Relaxed structures from a DFT study of Sr on In's site in InP (F-43m)

They can include metastable forms, forms that only their symmetry keeps from distorting, and reference structures, such as a clean host or a free molecule. Many lattices were held, and may come from another functional.

A supercell with the defect (31 In, 32 P and 1 Sr atoms, charge -1), relaxed in r2SCAN:
64
Lattice="0 11.8937 0 -11.8937 0 0 0 0 11.8937" pbc="T T T"
In -8.895 2.989 0.042
In -5.958 5.927 0.014
In -0.011 5.926 0.014
In -3.019 8.865 0.042
In -5.958 11.873 0.015
Sr -0.012 11.878 0.014
P -4.466 1.467 1.503
P -1.5 4.435 1.502
P -7.414 4.47 1.513
P -10.418 7.418 1.502
P -4.5 7.385 1.512
P -7.451 10.386 1.503
P -10.27 1.616 1.65
P -1.645 10.24 1.648
In -8.898 0.007 3.024
In -11.878 2.989 3.023
In -5.955 2.951 2.987
In -8.933 5.93 2.986
In -2.983 5.923 2.986
In -5.962 8.902 2.986
In -0.039 8.865 3.022
In -3.02 11.846 3.023
P -7.416 1.477 4.505
P -1.499 1.467 4.469
P -4.471 4.439 4.474
P -10.407 4.47 4.504
P -7.445 7.414 4.474
P -1.509 7.384 4.504
P -10.418 10.385 4.469
P -4.501 10.375 4.504
In -8.934 2.951 5.965
In -2.983 2.951 5.958
In -5.958 5.926 5.962
In -0.01 5.928 5.961
In -8.933 8.902 5.958
In -2.983 8.901 5.965
In -5.958 11.873 5.961
In -0.011 11.873 5.962
P -4.501 1.478 7.418
P -7.446 4.44 7.449
P -1.509 4.471 7.417
P -10.407 7.386 7.42
P -4.472 7.414 7.449
P -7.416 10.376 7.42
P -10.418 1.468 7.454
P -1.5 10.386 7.454
In -3.022 0.007 8.9
In -5.961 2.952 8.936
In -0.04 2.989 8.899
In -8.934 5.924 8.937
In -2.982 5.931 8.936
In -11.879 8.866 8.901
In -5.955 8.902 8.937
In -8.897 11.848 8.901
P -1.648 1.616 10.272
P -10.272 10.241 10.275
P -7.45 1.468 10.421
P -10.417 4.434 10.42
P -4.501 4.47 10.41
P -7.417 7.385 10.411
P -1.499 7.419 10.421
P -4.466 10.385 10.421
In -3.021 2.989 11.881
In -8.898 8.867 11.882

A supercell with the defect (107 In, 108 P and 1 Sr atoms, charge -1), relaxed in r2SCAN:
216
Lattice="0 17.8406 0 -17.8406 0 0 0 0 17.8406" pbc="T T T"
In -11.907 0 0.001
In -5.934 0 0
In -14.824 3.017 0.034
In -8.921 2.972 0
In -0.001 5.934 0
In -5.976 5.976 0.004
In -14.868 8.92 0
In -8.92 8.921 0
In -2.973 8.92 0
In -11.865 11.865 0.004
In 0 11.907 0
In -3.016 14.824 0.032
In -8.92 14.868 0
P -10.41 1.486 1.487
P -4.452 1.489 1.489
P -13.33 4.511 1.493
P -7.437 4.462 1.49
P -1.489 4.451 1.489
P -16.355 7.431 1.486
P -10.393 7.448 1.496
P -4.462 7.437 1.49
P -13.379 10.404 1.49
P -7.447 10.394 1.496
P -1.486 10.41 1.486
P -4.509 13.331 1.493
P -16.352 13.389 1.489
P -10.404 13.379 1.49
P -13.389 16.352 1.489
P -7.431 16.355 1.486
P -16.197 1.643 1.646
P -1.641 16.199 1.641
In -14.823 0.032 3.018
In -8.92 0 2.973
In -17.809 3.017 3.018
In -11.891 2.978 2.978
In -5.942 2.968 2.968
In -14.863 5.95 2.977
In -8.919 5.947 2.978
In -2.968 5.942 2.968
In -11.894 8.922 2.978
In -5.946 8.919 2.978
In 0 8.921 2.973
In -14.873 11.898 2.968
In -8.922 11.894 2.978
In -2.977 11.892 2.977
In -0.032 14.825 3.016
In -11.899 14.872 2.968
In -5.949 14.864 2.977
In -3.016 17.808 3.016
P -13.33 1.493 4.511
P -7.437 1.49 4.462
P -1.489 1.489 4.452
P -16.348 4.511 4.511
P -10.404 4.465 4.465
P -4.459 4.459 4.459
P -13.376 7.437 4.465
P -7.433 7.433 4.464
P -1.49 7.437 4.462
P -16.351 10.404 4.462
P -10.407 10.408 4.464
P -4.465 10.404 4.464
P -1.493 13.331 4.509
P -13.382 13.381 4.459
P -7.437 13.376 4.464
P -4.509 16.348 4.509
P -16.352 16.352 4.452
P -10.404 16.351 4.462
In 0 0 5.934
In -14.863 2.978 5.95
In -8.919 2.979 5.946
In -2.968 2.968 5.942
In -11.892 5.949 5.949
In -5.944 5.944 5.944
In -14.862 8.922 5.946
In -8.92 8.92 5.948
In -2.978 8.919 5.946
In -11.896 11.896 5.944
In -5.948 11.892 5.948
In -14.873 14.872 5.942
In -8.922 14.862 5.946
In -2.977 14.864 5.949
In -5.975 0.004 5.975
In -0.004 5.976 5.976
In -17.836 11.865 5.975
In -11.864 17.837 5.976
P -16.355 1.486 7.431
P -10.393 1.497 7.448
P -4.462 1.49 7.437
P -13.376 4.465 7.437
P -7.433 4.464 7.433
P -1.49 4.462 7.437
P -16.344 7.448 7.448
P -10.405 7.435 7.435
P -4.464 7.433 7.433
P -13.377 10.408 7.433
P -7.435 10.406 7.435
P -1.496 10.394 7.447
P -16.351 13.379 7.437
P -10.408 13.377 7.433
P -4.465 13.376 7.436
P -7.447 16.345 7.447
P -13.379 16.351 7.437
P -1.486 16.355 7.43
In -14.868 0 8.92
In -8.92 0 8.92
In -2.973 0 8.92
In -11.895 2.978 8.922
In -5.946 2.979 8.919
In 0 2.972 8.921
In -14.862 5.946 8.923
In -8.921 5.947 8.921
In -2.978 5.947 8.919
In -11.893 8.92 8.921
In -5.948 8.921 8.92
In 0 8.921 8.92
In -14.862 11.894 8.919
In -8.92 11.893 8.92
In -2.978 11.895 8.922
In -11.894 14.862 8.919
In -5.946 14.862 8.922
In 0 14.868 8.92
P -13.379 1.49 10.404
P -7.448 1.497 10.393
P -1.486 1.486 10.41
P -16.351 4.461 10.404
P -10.408 4.464 10.408
P -4.465 4.465 10.404
P -13.377 7.433 10.408
P -7.435 7.435 10.405
P -1.496 7.448 10.393
P -16.344 10.393 10.393
P -10.405 10.406 10.405
P -4.464 10.408 10.407
P -13.376 13.376 10.404
P -7.433 13.377 10.407
P -1.49 13.379 10.404
P -10.393 16.345 10.393
P -16.355 16.354 10.41
P -4.462 16.35 10.404
In -11.865 0.004 11.865
In 0 0 11.907
In -14.873 2.967 11.899
In -8.923 2.978 11.895
In -2.978 2.977 11.891
In -11.897 5.944 11.897
In -5.949 5.949 11.892
In -17.836 5.976 11.865
In -14.862 8.918 11.895
In -8.921 8.92 11.893
In -2.978 8.922 11.894
In -11.892 11.892 11.892
In -5.944 11.896 11.896
In -0.004 11.865 11.865
In -14.863 14.863 11.891
In -8.919 14.862 11.894
In -2.968 14.872 11.899
In -5.976 17.836 11.864
P -4.511 1.493 13.33
P -1.493 4.511 13.33
P -16.348 13.33 13.33
P -13.33 16.348 13.33
P -16.353 1.488 13.39
P -10.404 1.49 13.379
P -13.382 4.458 13.382
P -7.437 4.465 13.376
P -16.351 7.437 13.379
P -10.408 7.433 13.377
P -4.465 7.437 13.375
P -13.376 10.404 13.376
P -7.433 10.408 13.377
P -1.49 10.404 13.379
P -10.404 13.376 13.376
P -4.459 13.381 13.382
P -7.437 16.351 13.379
P -1.489 16.352 13.389
In -3.018 0.032 14.823
In -0.033 3.017 14.824
In -17.809 14.823 14.824
In -14.824 17.807 14.824
In -8.921 0 14.868
In -11.9 2.967 14.873
In -5.95 2.978 14.863
In -14.873 5.941 14.873
In -8.923 5.946 14.862
In -2.978 5.949 14.863
In -11.895 8.918 14.862
In -5.946 8.922 14.862
In 0 8.92 14.868
In -14.863 11.891 14.863
In -8.919 11.894 14.862
In -2.968 11.898 14.873
In -11.891 14.863 14.863
In -5.942 14.872 14.873
P -1.645 1.643 16.197
P -16.197 16.195 16.198
P -4.511 4.51 16.347
P -7.448 7.447 16.344
P -10.393 10.393 16.344
P -13.33 13.33 16.348
P -13.39 1.488 16.353
P -7.431 1.486 16.354
P -16.353 4.451 16.353
P -10.404 4.461 16.351
P -13.379 7.437 16.351
P -1.486 7.431 16.355
P -16.354 10.41 16.354
P -4.462 10.404 16.351
P -7.437 13.379 16.351
P -1.489 13.389 16.352
P -10.41 16.355 16.355
P -4.452 16.352 16.352
Sr -17.837 0.004 17.837
In -3.018 3.017 17.809
In -11.865 5.976 17.836
In -5.975 11.865 17.836
In -14.824 14.823 17.809

A supercell with the defect (31 In, 32 P and 1 Sr atoms, charge -1), relaxed in HSE06 with r2SCAN's correction to the forces for the k-mesh:
64
Lattice="0 11.8446 0 -11.8446 0 0 0 0 11.8446" pbc="T T T"
Sr -0.003 0.002 0.003
In -8.848 2.997 0.027
In -5.923 5.922 0
In 0 5.92 0
In -2.997 8.846 0.028
In -5.923 11.843 0.001
P -4.436 1.482 1.481
P -1.482 4.438 1.481
P -7.372 4.472 1.491
P -10.362 7.408 1.481
P -4.47 7.374 1.491
P -7.408 10.364 1.482
P -10.212 1.633 1.63
P -1.63 10.215 1.63
In -8.85 0.026 2.999
In -11.819 2.996 2.998
In -5.92 2.958 2.961
In -8.885 5.925 2.96
In -2.961 5.918 2.961
In -0.028 8.845 2.997
In -5.927 8.884 2.96
In -2.998 11.817 2.999
P -1.481 1.482 4.436
P -4.441 4.442 4.441
P -7.402 7.404 4.441
P -10.363 10.363 4.436
P -7.373 1.492 4.47
P -10.352 4.472 4.47
P -1.491 7.374 4.471
P -4.471 10.353 4.47
In -8.886 2.959 5.927
In -2.961 2.959 5.92
In -5.923 5.921 5.923
In 0 5.922 5.923
In -8.885 8.884 5.92
In -2.961 8.884 5.927
In -5.924 11.843 5.924
In -0.001 11.843 5.923
P -10.362 1.483 7.407
P -4.47 1.492 7.372
P -7.403 4.443 7.402
P -1.491 4.473 7.371
P -10.352 7.376 7.373
P -4.441 7.404 7.402
P -7.374 10.354 7.374
P -1.482 10.364 7.408
In -2.999 0.026 8.85
In -0.028 2.997 8.847
In -11.819 8.849 8.85
In -8.849 11.818 8.85
In -5.926 2.959 8.885
In -8.886 5.919 8.886
In -2.96 5.925 8.886
In -5.92 8.884 8.886
P -1.63 1.633 10.212
P -10.215 10.218 10.215
P -7.406 1.483 10.362
P -10.362 4.437 10.361
P -4.47 4.472 10.352
P -7.374 7.375 10.353
P -1.481 7.409 10.362
P -4.436 10.363 10.362
In -2.998 2.995 11.819
In -8.85 8.848 11.819

A supercell with the defect (31 In, 32 P and 1 Sr atoms, charge -1), relaxed in PBEsol with r2SCAN's correction to the forces for the k-mesh:
64
Lattice="0 11.8636 0 -11.8636 0 0 0 0 11.8636" pbc="T T T"
In -5.933 -0.001 0.001
Sr -0.001 -0.001 0.001
In -8.864 3 0.028
In -5.933 5.931 0.001
In -0.001 5.931 0.001
In -3.002 8.862 0.028
P -4.441 1.485 1.483
P -1.483 4.443 1.483
P -7.385 4.478 1.493
P -10.379 7.422 1.483
P -4.476 7.387 1.493
P -7.42 10.381 1.483
P -10.239 1.624 1.622
P -1.622 10.241 1.622
In -8.864 0.026 3.002
In -11.838 3 3.002
In -5.929 2.963 2.965
In -8.901 5.934 2.965
In -2.965 5.927 2.965
In -5.936 8.899 2.965
In -0.028 8.862 3.002
In -3.002 11.836 3.002
P -1.483 1.485 4.441
P -4.447 4.449 4.448
P -7.414 7.416 4.448
P -10.379 10.381 4.441
P -7.385 1.495 4.476
P -10.368 4.478 4.476
P -1.493 7.387 4.476
P -4.476 10.37 4.476
In -5.933 -0.001 5.933
In -0.001 -0.001 5.933
In -8.901 2.963 5.936
In -2.965 2.963 5.929
In -5.933 5.931 5.933
In -0.001 5.931 5.933
In -8.901 8.899 5.929
In -2.965 8.899 5.936
P -10.379 1.485 7.42
P -4.476 1.495 7.385
P -7.414 4.449 7.414
P -1.493 4.478 7.385
P -10.368 7.387 7.385
P -4.447 7.416 7.414
P -7.385 10.37 7.385
P -1.483 10.381 7.42
In -3.002 0.026 8.864
In -5.936 2.963 8.901
In -0.028 3 8.864
In -8.901 5.927 8.901
In -2.965 5.934 8.901
In -11.838 8.862 8.864
In -5.929 8.899 8.901
In -8.864 11.836 8.864
P -1.622 1.624 10.239
P -10.239 10.241 10.239
P -7.42 1.485 10.379
P -10.379 4.443 10.379
P -4.476 4.478 10.368
P -7.385 7.387 10.368
P -1.483 7.422 10.379
P -4.441 10.381 10.379
In -3.002 3 11.838
In -8.864 8.862 11.838
